Calculated properties

[r2SCAN] trigonal Ba2NiPt2 (P-3m1): E_f = -0.49 eV/atom
[BEEF-vdW] SnSiS2Te2 (P21) (remark: doubtful): harmonic mean of the directional hole effective masses = 2.152 m_0
[DD-r²SCANH] InS (Pnnm), -1.5% biaxial strain in the (010) plane (remark: doubtful: the result may owe much to the strain of another method's geometry): theoretical band gap = 2.25 eV; vs measured: unstrained InS (orthorhombic, Pnnm): band gap = 2.11 eV (single crystal, 10 K, optical absorption)
[evGW@r²SCAN] tetragonal Cs2ZrBr5I (I4mm): theoretical Eg^dir = 5.597 eV
[r2SCAN] monoclinic SnSi2Ge3 (Cm), biaxial ε∥ = -2%, (001) plane: maximum first-shell Sn–neighbour separation r_max = 2.610 Å, out-of-plane strain normal to (001) = 1.221 %
[LDA] LiNbO3-type ZnTiO3, +3% equibiaxial strain in (0001), other strain components zero: theoretical Eg^dir = 2.893 eV; vs measured: unstrained ZnTiO3 (R-3): band gap = 3.06 eV
[r2SCAN] ScAlO3 (P21/m), +1.5% biaxial strain in the (100) plane (remark: without LO-TO splitting): highest-frequency Γ mode without LO–TO splitting = 801 1/cm
[B3PW91] BaCu2O2 (I41/amd): theoretical band gap = 3.01 eV